- Fe7Pd9 in I4/mmm: HSE06 hybrid DFT (remark: not the ground state) magnetic moment 0.3 μB per atom
- CaSiN<sub>2</sub> in I-42d, No. 122: PBEsol+D3(BJ) volume per atom 12 Å^3/atom [lab value: CaSiN2 (Pbca): volume 12.11 Å³/atom (150 K, diffraction)]
- chalcopyrite MgGeAs<sub>2</sub>, at 0.5 GPa: r2SCAN meta-GGA calculated E<sub>g</sub> 1.2 eV
- CoCu<sub>3</sub>Sn<sub>4</sub> in P-3m1, No. 164: DFT (PBEsol) density of electronic states g(E) within roughly 0.2 eV on either side of the Fermi level 0.418 states/eV per atom, Voigt–Reuss–Hill shear modulus 42.01 GPa, aggregate Young's modulus Y (VRH) 111.1 GPa, elastic modulus C<sub>11</sub> 143.2 GPa, elastic modulus C<sub>12</sub> 92.73 GPa, elastic modulus C<sub>13</sub> 75.45 GPa
- Sc2InSbO6 in R3: DFT (PBEsol) volume per atom 13 Å^3/atom
- ordered InP<sub>0.8</sub>As<sub>0.2</sub> in R-3m, No. 166: HSE06 hybrid DFT (remark: doubtful) density of electronic states g(E) within roughly 0.2 eV on either side of the Fermi level 0.384 states/eV per atom
- Sc<sub>4</sub>Pt<sub>3</sub>Zn in P4/mmm, No. 123, ε<sub>biax</sub> = +1.6% in the (001) plane, all other strains zero: DFT (PBEsol) calculated E<sub>g</sub> 0.0 eV
- Ag<sub>6</sub>GeSO<sub>8</sub> in I4<sub>1</sub>/amd, No. 141, [100]–[001] shear strain: +3%: r2SCAN meta-GGA E(ε) − E(0) 1.049 meV per atom, τ<sub>shear</sub> 0.808 GPa